Au2Se in Pn-3m by HSE06 => volume per atom 28.7 Å³ per atom
RuPt2Ni2Si5 in P4mm by GGA-PBEsol => volume per atom 12.6 Å³ per atom
1T-ZrSe2, under 0.5 GPa by rVV10 => volume per atom 25.8 Å³ per atom
Hf6InBi in Pm-3 by r²SCAN => volume per atom 21.9 Å³ per atom
PdAg2Zn2 in R-3m by r²SCAN => volume per atom 15.3 Å³ per atom
Fe2Si in P4/mmm, in the ferromagnetic phase by r²SCAN (remark: doubtful) => volume per atom 10.7 Å³ per atom
FeCoPdNi in P2/m, (001)-plane biaxial strain: +0.5% by CHGNet 0.3.0 (machine-learned potential) => volume per atom 12.3 Å³ per atom
MnCl3 in R-3 by LDA => volume per atom 20.2 Å³ per atom
Li4Zn3 in R-3m, input structure in space group R-3m by GGA-PBEsol => volume per atom 14.6 Å³ per atom
LaW2Si2C in P4/mmm by MACE-MPA-0 (machine-learned potential) => volume per atom 16.5 Å³ per atom
HgZn2Cd2STe4 in P1 by PET-OMat-S (machine-learned potential) => volume per atom 31.3 Å³ per atom
PbCdSe2 in P63mc by r²SCAN => volume per atom 30.5 Å³ per atom
Pd3S in Cmcm, (010)-plane biaxial strain: +1% by r²SCAN => volume per atom 15.9 Å³ per atom
IrGe in P63mc by HSEsol => volume per atom 20.1 Å³ per atom; vs observed: IrGe (Pnma): volume 15.37 Å³/atom (diffraction)
ordered Si0.5Sn0.5 in P63mc by GGA-PBEsol => volume per atom 26.9 Å³ per atom
Rh5TlAl4 in P4/mmm by r2SCAN+SOC => volume per atom 14.1 Å³ per atom
ordered Mg0.25Hg0.75Te in R3m by GGA-PBEsol => volume per atom 34.4 Å³ per atom
Pt3Co2 in Cmmm by HSE06 => volume per atom 14.4 Å³ per atom
MgMn2Hg2Te5 in Cm, spin polarization neglected by r²SCAN => volume per atom 30.0 Å³ per atom
IrCo5Al6 in Cmmm by BEEF-vdW => volume per atom 12.1 Å³ per atom
Hf2FePtSb2 in I-42d, (001)-plane biaxial strain: +1.2% by GGA-PBEsol => volume per atom 19.8 Å³ per atom
Ti4CoNi3Si4 in Pm, -3% uniaxial strain along [010] by PET-OMat-S (machine-learned potential) => volume per atom 13.0 Å³ per atom
L21 NbNi2Sn by CHGNet 0.3.0 (machine-learned potential) => volume per atom 14.9 Å³ per atom; vs observed: volume 14.58 Å³/atom (diffraction)
Ca2TaO4 in I4/mmm by GGA-PBEsol => volume per atom 13.3 Å³ per atom